DFT results

AM05 run on alpha-CsPbI3 (remark: doubtful: it includes the strain energy of another functional's geometry) finished: formation energy = -1.07 eV/atom; vs experiment: CsPbI3 (Pnma): formation enthalpy = -538.9 kJ/mol (solution calorimetry in DMSO)
r²SCAN+SOC run on MoReS4, sheet, +3% biaxial strain in its plane finished: work function = 4.56 eV
PBE run on Sc-Ag compound ScAg2 (space group I4/mmm, tetragonal), +1.5% uniaxial deformation along [110] finished: volume = 19.2 Å³/atom
SCAN run on CsPbI2Br (space group Pmmm, orthorhombic), optimization started from an orthorhombic Pmmm cell (remark: doubtful: it includes the strain energy of another functional's geometry) finished: formation energy = -1.32 eV/atom